Simulation summary

As measured, In (I4/mmm) has a mean surface energy of 0.63 J/m² (generally measured just below the melting point). r2SCAN+rVV10 predicts that the (0001) surface plane of In (P6$_3$/mmc) (19.4 Å thick layer) has a surface energy of 0.50 J/m2.
DFT (r2SCAN) gives the (010) surface of GeSiO4 (Cmmm) (9.2 Å film) a calculated band gap of 2.82 eV.
DFT-PBE gives substitutional Sn on the Ga site in ordered In$_{0.5}$Ga$_{0.5}$P$_{0.5}$Sb$_{0.5}$ (P3m1) (ε$_{biaxial}$ = +2%, strain plane (0001) in the ordered-cell basis, doping level 1/9) a lattice constant a of 4.359 Å, a lattice constant c of 7.116 Å, a mean distance from the doped site to its 4 nearest neighbours of 2.798 Å and a change in volume per atom of 0.167 %.
DFT-PBEsol predicts that substitutional Bi on the Cd site in Na$_2$CdPb (F-43m) (substituted fraction x = 1/8) has a density of states within about 0.4 eV of the Fermi level of 0.279 states/eV per atom.
MACE-MPA-0 (machine-learned potential) predicts that Sr$_2$TiSnO$_6$ (I4/m) has an energy of formation of -2.83 eV/atom.
DFT-PBE predicts that a neutral Ba-site vacancy in BaScO$_2$I (Cmcm) (30 atoms/cell) has a calculated widest gap near the Fermi level of 2.244 eV and a calculated gap between filled and empty levels of 0.763 eV.
DFT-PBE predicts that the (10-10) surface plane of Cu$_2$Al$_3$ (P-3m1) (3.6 Å thick layer) has a work function of 4.32 eV.
DFT-PBE predicts that the (110) surface plane of D03 Fe$_3$Co (Fm-3m) (4.0 Å thick layer) has a mean distance to the nearest neighbour of 2.387 Å, a distance between the film's outermost nuclei of 2.138 Å and a shortest distance between two atoms of 2.363 Å.
DFT-PBEsol gives Na$_8$TiSn$_3$O$_{12}$ (C2) a mean electron mass of 0.47 m_e.
r2SCAN+rVV10 gives the (100) surface of TaVN2 (Imm2) (8.5 Å film) a density of states within about 0.2 eV of the Fermi level of 0.618 states/eV per atom.
DFT-PBEsol predicts that substitutional P on the Se site in Na$_4$Au$_2$CSe (Amm2) (substituted fraction x = 1/4) has a lattice constant a of 6.189 Å, a lattice constant b of 8.588 Å, a lattice constant c of 6.219 Å, a mean distance from the doped site to its 6 nearest neighbours of 2.739 Å and a change in volume per atom of 2.636 %.
LAK predicts that substitutional Mn on the Cd site in wurtzite CdTe (25% Mn doping, +1.6% biaxial strain in the (0001) plane) has a net spin moment of the cell of 5 μB and a largest spin moment on one atom of 4.461 μB.
DFT-PBE gives Zr substituting for Sr in SrGa2H2 (P-3m1) (1 in 8) a substitution energy of 2.61 eV.
WC predicts that MoGeSi (Pmn2$_1$) has a density of states within about 0.4 eV of the Fermi level of 0.130 states/eV per atom.
Experimentally, Nb2O5 (orthorhombic T-phase, Pbam) has a band gap of 3.42 eV (powder, UV-vis spectroscopy). DFT-PBE gives Nb$_2$O$_5$ (Pmmn) a calculated band gap of 2.13 eV.
MACE-MPA-0 (machine-learned potential) gives a neutral Zr-on-Nb antisite in ZrNb2 (Fd-3m) (24-atom cell, Zr-rich) a defect formation energy of 0.45 eV.